RhPoAt (space group C2/m), sheet, 2 layers | HSE06+D3(BJ) | calculated direct gap E$_g$,dir: 1.237 eV
TiTaNbRh (space group #99), (110) surface, thickness t = 4.5 Å | r²SCAN | average DOS within approximately ±0.2 eV of the Fermi level: 1.020 states/eV per atom
Hf$_2$Ge (space group #140), point defect $\mathrm{Be_{Ge}}$, 1 in every 8 substituted | r2SCAN+SOC (remark: doubtful: it includes the strain energy of another functional's geometry) | substitutional energy: 1.70 eV
BaBiO$_3$ (space group #2), point defect $\mathrm{Pb_{Bi}}$ (site 2 of 2), 1 in every 6 substituted | r²SCAN | average DOS within approximately ±0.4 eV of the Fermi level: 0.111 states/eV per atom
CuAu-type LiBi | r²SCAN (remark: doubtful: the k-mesh, or the interpolation on it, may be too coarse) | length of lattice vector a: 3.355 Å | c: 4.191 Å; vs measured: a = 3.37, c = 4.26 Å (α)
RhBiS$_2$ (space group #166) | OFR2 (remark: doubtful: it includes the strain energy of another functional's geometry) | ΔH$_f$: -0.47 eV/atom
Nb5Si3 (space group P63/mcm) | HSE12s | average DOS within approximately ±0.4 eV of the Fermi level: 0.529 states/eV per atom
Y$_2$AuP$_2$O (space group #12), (110) surface, thickness t = 7.7 Å | GGA-PBEsol | ionisation energy: 3.49 eV
SrMgSe2 (space group R-3m) | PBEsol+D3 (remark: doubtful) | average electron effective mass: 0.16 m0
LaAuAl (space group #44), (100) surface, thickness t = 6.9 Å | HSE06 | calculated VBM–CBM gap: 0.00 eV
K$_2$IrF$_6$ (space group #164), point defect $\mathrm{Vac_{F}}^{0}$, vs. pure elements, 27 atoms/cell | r²SCAN | formation energy: 4.14 eV
Ca$_2$HfO$_4$ (space group #55), (100) surface, thickness t = 5.7 Å | LDA (remark: doubtful: it includes the strain energy of another functional's geometry) | specific surface energy: 1.59 J/m²
TiPdNi4 (space group F-43m), neutral Pd vacancy, 24-atom cell | r2SCAN+rVV10 | average DOS within approximately ±0.4 eV of the Fermi level: 0.956 states/eV per atom
CuAgPbTe3 (space group P1) | GGA-PBEsol | average DOS within approximately ±0.4 eV of the Fermi level: 0.510 states/eV per atom | ΔE$_{mix}$ vs. Imm2 Cu$_2$PbTe$_3$ and Imm2 Ag$_2$PbTe$_3$: -0.172 meV/atom
RbO$_2$F$_2$ (space group #12), (100) surface, thickness t = 6.7 Å | HSEsol | E$_{vac}$ − E$_F$: 6.75 eV
Ti$_9$InGa$_2$N$_3$ (space group #164) | r²SCAN | ΔH$_f$: -1.04 eV/atom
HfN (space group #194) | r²SCAN | ΔH$_f$: -1.86 eV/atom; vs measured: HfN (Fm-3m): formation enthalpy -374 kJ/mol (298 K)
BaAg4Zn4 (space group I4/m) | HSE06 | average DOS within approximately ±0.2 eV of the Fermi level: 0.320 states/eV per atom
RbGeVCl$_6$ (space group #149), point defect $\mathrm{Cl_{i}}^{0}$, vs. pure elements, 27 atoms/cell | GGA-PBEsol | formation energy: -0.67 eV
Pt6Ni5P (space group Immm) | HSE06 (remark: doubtful: it includes the strain energy of another functional's geometry) | ΔH$_f$: -0.36 eV/atom
RhAuIn$_4$ (space group #123), (101) surface, thickness t = 7.4 Å | BEEF-vdW (remark: doubtful: it includes the strain energy of another functional's geometry) | specific surface energy: 0.61 J/m²
ordered SiS$_{0.5}$Se$_{1.5}$ (space group #12) | HSE06+D3 | hole eff. mass (directional harmonic avg.): 1.855 m0
Al$_4$TiO$_8$ (space group #12), point defect $\mathrm{Pb_{Al}}$ (4-fold site), 1 in every 12 substituted | r2SCAN+rVV10 | total spin magnetic moment of the cell: 1 Bohr magnetons | largest atomic spin magnetic moment: 0.154 Bohr magnetons
TaMoB (space group Cmcm) | BEEF-vdW | average DOS within approximately ±0.2 eV of the Fermi level: 0.364 states/eV per atom
MnCu$_2$Ga (space group #123), point defect $\mathrm{Mn_{Cu}}^{0}$, 32-site supercell | GGA-PBEsol | average DOS within approximately ±0.4 eV of the Fermi level: 0.495 states/eV per atom | degree of spin polarisation around E$_F$: -4.32 % | total spin magnetic moment of the cell: 3.388 Bohr magnetons | largest atomic spin magnetic moment: 2.919 Bohr magnetons
Ni$_9$InSn$_2$ (space group #123) | GGA-PBEsol | average DOS within approximately ±0.4 eV of the Fermi level: 1.038 states/eV per atom | degree of spin polarisation around E$_F$: -7.73 % | largest atomic spin magnetic moment: 0.105 Bohr magnetons
Au$_2$Ag$_2$SnBi (space group #107) | GGA-PBEsol | average DOS within approximately ±0.4 eV of the Fermi level: 0.332 states/eV per atom
CaLaCuGa (space group #216), (110) surface, thickness t = 10.2 Å | GGA-PBEsol | average DOS within approximately ±0.2 eV of the Fermi level: 0.636 states/eV per atom
HfMn2 (space group P63/mmc) | GGA-PBEsol | average DOS within approximately ±0.4 eV of the Fermi level: 1.270 states/eV per atom | degree of spin polarisation around E$_F$: 10.03 % | largest atomic spin magnetic moment: 0.649 Bohr magnetons
Pd$_9$Al$_2$Bi (space group #123), point defect $\mathrm{Sn_{Bi}}$, 1 in every 4 substituted | HSEsol | average DOS within approximately ±0.4 eV of the Fermi level: 0.313 states/eV per atom
pyrite PtN$_2$, point defect $\mathrm{Ga_{N}}$, 1 in every 16 substituted | HSE06 | calculated largest energy gap near the Fermi level: 0.972 eV | calculated HOMO-LUMO energy gap ΔE$_{HL}$: 0.000 eV
MoRuCoAl$_9$ (space group #1), point defect $\mathrm{Mo_{Al}}^{0}$ (site 3 of 5), vs. pure elements, 36 atoms/cell | PET-OMat-S (machine-learned potential) | formation energy: 0.78 eV